Task: estimate the HSE06 result for Mg2CdHgTe4 (space group I-4) (+3% biaxial strain in the (001) plane).
Answer: volume 35 Å^3/atom

Task: estimate the HISS result for ScTlF6 (space group R-3).
Answer: volume 18 Å^3/atom

In the lab, C6H8N2O2 (P21/c) shows a volume of 9.13 Å³/atom (100 K, diffraction).
Task: estimate the r²SCAN+D3(BJ) result for C6H8N2O2 (space group P21/c).
Answer: volume 8 Å^3/atom

Task: estimate the PBEsol result for NbMo5W3 (space group Imm2).
Answer: volume 16 Å^3/atom

In the lab, As2O3 (P21/c) shows a volume of 15.30 Å³/atom (diffraction).
Task: estimate the PET-OMat-S+D3(BJ) (machine-learned potential) result for arsenic trioxide (As2O3) (space group R3m).
Answer: volume 18 Å^3/atom

Q: What does TPSS give for MnPd5Si (space group P4/mmm) (+2.4% biaxial strain in the (001) plane)?
A: The volume is 15 Å^3/atom.

Task: estimate the PBEsol result for Ga2In3P5 (space group R-3m).
Answer: volume 19 Å^3/atom

Task: estimate the SevenNet-0 (machine-learned potential) result for CdPb2S3 (space group I4/mmm) (under biaxial strain of +1.5% in the (110) plane).
Answer: volume 26 Å^3/atom

Task: estimate the PET-OMAD-S (machine-learned potential) result for PdNbSi (space group Pnma).
Answer: volume 15 Å^3/atom

Q: What does HSE06 give for ThCr2Si2-type Pd2BaAs2?
A: The volume is 21 Å^3/atom.

Q: What does r²SCAN+D3(BJ) give for HfTiSe4 (space group C2)?
A: The volume is 24 Å^3/atom.

Q: What does PBEsol give for In2Al4P3Bi3 (space group P3m1)?
A: The volume is 27 Å^3/atom.

Task: estimate the HSE06 result for Ba5ZnCd5 (space group Amm2).
Answer: volume 37 Å^3/atom

Q: What does optB86b-vdW give for AlGaMn2 (space group P4/mmm)?
A: The volume is 13 Å^3/atom.

Task: estimate the PET-OMat-S (machine-learned potential) result for CoMoGe (space group Pnma) (at a pressure of 6 GPa).
Answer: volume 13 Å^3/atom

Q: What does r²SCAN+SOC give for Sn5Ag3 (space group Pmmm)?
A: The volume is 23 Å^3/atom.